Within SevenNet-l3i5 (machine-learned potential), TaNbAsP (Imm2) is found to have a G_Hill of 91.47 GPa, a Young's modulus E in the Hill approximation of 236.4 GPa, a Poisson's ratio (Voigt–Reuss–Hill average) of 0.292, a longitudinal sound speed in the polycrystalline material of 5.795 km s⁻¹, a v_t (polycrystal) of 3.141 km s⁻¹ and a Θ_D (elastic) of 405.8 K.
Within PBE, the (100) surface of VNbO4 (Imm2) (4.0 Å film) is found to have an ionization potential of 4.22 eV.
Within PBE, a neutral V(O) center (4-fold site) in Hf2O8TiZr (I-4, #82) (24-atom cell, μ_i = μ_i(pure element)) (remark: doubtful: it includes the strain energy of another functional's geometry) is found to have a formation enthalpy of 5.48 eV.
ordered HgSe0.5S0.5 (P-4m2, #115) was studied in Stillinger-Weber (force field), where its volume equals 26.6 Å3/atom.
The (010) surface of Ni2GaAs (Pmn21) (10.9 Å film) was studied in vdW-DF2 (remark: doubtful: it includes the strain energy of another functional's geometry), where its surface energy per unit area equals 1.12 J m⁻².
the monoclinic silver telluride (001) surface (slab thickness = 3.9 Å) was studied in PBE, where its DOS within ~0.2 eV of E_F equals 0.098 states/eV per atom.
Within PBEsol, AlAsGa3InP4 (Cm, #8) is found to have a hole effective mass m_h* harmonically averaged over directions of 0.210 m₀ and a mixing enthalpy with respect to Cm Ga4AlP4As and Cm In4AlP4As of 7.364 meV atom⁻¹.
Within PBE, a sheet of TaMoS4 is found to have a DOS within ~0.4 eV of E_F of 0.429 states/eV per atom.
Cu4Ni (R-3m, #166) was studied in PBEsol, where its length of lattice vector a equals 2.500 Å, its unit cell dimension c equals 30.78 Å, its ρ_calc equals 9.358 g/cm³, its mean distance to the closest neighbouring atom equals 2.489 Å and its minimum nearest-neighbour distance equals 2.481 Å.
Within PBE, sodium tetrasulfide (I-42d, #122) is found to have a length of lattice vector a of 9.686 Å and a unit cell dimension c of 11.95 Å. In experiments on it, a = 9.597, c = 11.789 Å (diffraction).
Within PBE, the tetragonal rutile tin dioxide (100) surface (slab thickness = 12.1 Å) is found to have an electron affinity (EA) of 6.62 eV. In the lab, SnO2 (P42/mnm) shows an electron affinity of 4.8 eV.
InSn (I-4m2, #119) was studied in PBEsol, where its length of lattice vector a equals 5.803 Å, its unit cell dimension c equals 3.145 Å, its ρ_calc equals 7.322 g/cm³, its mean distance to the closest neighbouring atom equals 3.006 Å and its Sn–neighbour distance averaged over the 6 closest atoms equals 3.053 Å.
Within PBEsol, NiPt (C2/m, #12) is found to have a net magnetization of 0.50 Bohr magnetons per atom. In the lab, Ni0.5Pt0.5 (alloy, Fm-3m) shows a saturation moment per atom of 0.22 μB (average moment per atom).
Within PBEsol, the CsCl-type AlSc (110) surface (slab thickness = 21.3 Å) is found to have a mean distance to the closest neighbouring atom of 2.889 Å, a vertical distance between the film's topmost and bottommost nuclei of 19.30 Å and a minimum nearest-neighbour distance of 2.858 Å.
Within r2SCAN, Al2PSb (R3m) (remark: doubtful: it includes the strain energy of another functional's geometry) is found to have a ΔE_f of -0.41 eV per atom.
The (110) surface of IrSn2 (Fm-3m) (9.0 Å film) was studied in PBEsol, where its calculated E_g equals 0.00 eV. In experiments on bulk IrSn2 (Fm-3m), the band gap is 0 eV (a metal, no gap).